## zircon-type BiVO4, Si_Bi center, 1 in 6
r2SCAN meta-GGA results
remark: doubtful: the result may have an error that comes from the set-up or the analysis
mean distance from the doped site to its 8 nearest neighbours: 2.229 Å

## ferroelectric orthorhombic ZrO2, Cd_Zr center, 25% Cd
HSE06 hybrid DFT results
calculated widest gap near the Fermi level: 3.095 eV
calculated gap between filled and empty levels: 0.348 eV
net spin moment of the cell: 2 μB
largest spin moment on one atom: 0.731 μB
measured: undoped ZrO2 (P21/c): band gap 5.5 eV

## Ti6CuNi intermetallic (P4/mmm, no. 123)
RPA@r2SCAN results
energy of mixing from Ti3Cu and Ti3Ni in the P4/mmm structure: 6.938 meV/atom

## potassium aluminum hydride (K2AlH5) (P4/mmm, no. 123), Cu_i (q = 0) center, 32-atom cell
r2SCAN+D3(BJ) results
calculated widest gap near the Fermi level: 1.044 eV
calculated gap between filled and empty levels: 0.127 eV

## Au4MgIn7 intermetallic (Fd-3m, no. 227), far pair
r2SCAN+SOC results
density of states within about 0.4 eV of the Fermi level: 0.304 states/eV per atom

## chalcopyrite CdSnP2, Ag_Cd center, 1 in 8
HSE06 hybrid DFT results
substitution energy: 1.60 eV

## scandium tin oxide (Sc3SnO) (P4/mbm, no. 127), (1 0 1) slab, 12.7 Å film
r2SCAN meta-GGA results
mean distance to the nearest neighbour: 2.322 Å
distance between the film's outermost nuclei: 12.41 Å
shortest distance between two atoms: 1.994 Å

## Ti4Fe5Ga (P4/mmm), (101) surface, 8.6 Å film
r2SCAN meta-GGA results
remark: doubtful
density of states within about 0.2 eV of the Fermi level: 0.620 states/eV per atom
spin polarisation near the Fermi level: -5.82 %
largest spin moment on one atom: 3.014 μB

## 1T-PtSe2 (P-3m1, no. 164), Zr_Pt center, 1 in 9
r2SCAN+rVV10 results
remark: doubtful: it includes the strain energy of another functional's geometry
substitution energy: -2.36 eV

## NbMo4SSe9, Mo_Se (q = 0) center (site 2 of 5) in a sheet, 30-atom cell
MGGAC results
density of states within about 0.4 eV of the Fermi level: 0.079 states/eV per atom

## La5SiTe4 (I4/m), (110) surface, 14.2 Å film
DFT (PBEsol) results
density of states within about 0.2 eV of the Fermi level: 0.566 states/eV per atom

## orthorhombic CuGeO3, Ni_Cu center, 1 in 6
HSE06 hybrid DFT results
remark: not the ground state; doubtful: it includes the strain energy of another functional's geometry
substitution energy: -1.14 eV

## CoPt3Ni2 intermetallic (Cmmm, no. 65), (0 1 0) slab, 17.0 Å film
r2SCAN meta-GGA results
net moment: 0.84 μB per atom

## yttrium palladium silicide (YPd2Si) (P6_3/mmc, no. 194), (10-10) slab, 14.7 Å film
r2SCAN meta-GGA results
mean distance to the nearest neighbour: 2.604 Å
distance between the film's outermost nuclei: 13.35 Å
shortest distance between two atoms: 2.467 Å

## AuCu2NiSn2 intermetallic (C2/m, no. 12), (1 0 0) slab, 6.5 Å film
HSE03 results
remark: doubtful
density of states within about 0.2 eV of the Fermi level: 0.496 states/eV per atom

## Al5P3As2, (010) film, about 8 Å thick ({110} on the underlying cubic axes)
DFT (PBEsol) results
calculated band gap: 1.19 eV

## Cs2SnBr4I2 (I4/mmm, no. 139), (1 0 0) slab, 11.9 Å film
r2SCAN meta-GGA results
calculated smallest direct gap: 1.431 eV
measured: Cs2SnBr4I2 (alloy, Fm-3m): band gap 1.63 eV (film, from diffuse reflectance spectra)

## cadmium mercury selenide (Cd5HgSe6) (R3, no. 146), Bi_Se center (site 3 of 4), 1 in 12
DFT-LDA results
remark: doubtful
net spin moment of the cell: 0.001 μB
largest spin moment on one atom: 0.000 μB

## lanthanum palladium bismuth antimonide (La2Pd4BiSb3) (P-4m2, no. 115)
r2SCAN+SOC results
density of states within about 0.4 eV of the Fermi level: 0.408 states/eV per atom

## ordered BaIn0.5Ga0.5Bi (Pm, no. 6)
PET-MAD-S 1.6 (machine-learned potential) results
volume: 35.8 Å³ per atom

## Ca4Zn2Al intermetallic (R-3m, no. 166), (0001) slab, 8.4 Å film
r2SCAN meta-GGA results
mean distance to the nearest neighbour: 3.162 Å
distance between the film's outermost nuclei: 6.453 Å
shortest distance between two atoms: 3.134 Å

## Sc3HfCu2 intermetallic (P4mm, no. 99), (1 1 0) slab, 4.5 Å film
HSE06 hybrid DFT results
density of states within about 0.2 eV of the Fermi level: 0.498 states/eV per atom
spin polarisation near the Fermi level: 23.41 %
largest spin moment on one atom: 0.134 μB

## ordered SrSe0.8Te0.2 (I4/m, no. 87)
HSE06 hybrid DFT results
volume: 32.2 Å³ per atom

## BaMg5Au2 intermetallic (Immm, no. 71), (1 0 0) slab, 10.8 Å film
DFT (PBEsol) results
work function: 3.32 eV

## chalcopyrite AgAlSe2 (I-42d), Ru substituting for Ag, 1 in 10
HSE06 hybrid DFT results
lattice constant a: 5.985 Å
lattice constant c: 11.02 Å
mean distance from the doped site to its 4 nearest neighbours: 2.589 Å
change in volume per atom: -0.502 %

## Pd2Ag7 intermetallic (P-31m, no. 162), (10-10) slab, 8.5 Å film
DFT-LDA results
remark: doubtful: it includes the strain energy of another functional's geometry
surface energy: 1.73 J/m²

## 2H-MoSe2, Na_Mo center, 1 in 8
r2SCAN+D3(BJ) results
remark: doubtful: the moment doesn't fit the electron count, so bands are partly filled on this k-mesh
calculated gap between filled and empty levels: 0.000 eV

## Cr5Fe3 intermetallic (Cmmm, no. 65), (0 1 0) slab, 3.9 Å film
PBEsol+DMFT results
largest lasting moment of a d shell in the paramagnet: 2.197 μB
largest instantaneous moment of a d shell: 2.588 μB

## BaNiSn intermetallic (P2_13, no. 198), (0 0 1) slab, 10.3 Å film
HSE06 hybrid DFT results
remark: doubtful: it includes the strain energy of another functional's geometry
surface energy: 0.79 J/m²

## MgRuNiGa intermetallic (F-43m, no. 216)
r2SCAN meta-GGA results
energy of formation: -0.26 eV per atom

## mu-phase Ta7Fe6, (10-11) slab, 12.5 Å film
DFT (PBEsol) results
surface energy: 3.37 J/m²

## tau-MnAl (P4/mmm), Ge substituting for Mn, 1 in 16
MACE-MPA-0 (machine-learned potential) results
remark: doubtful: it relaxed to a cell whose proportions differ from the given one's by over 8%
substitution energy: 1.13 eV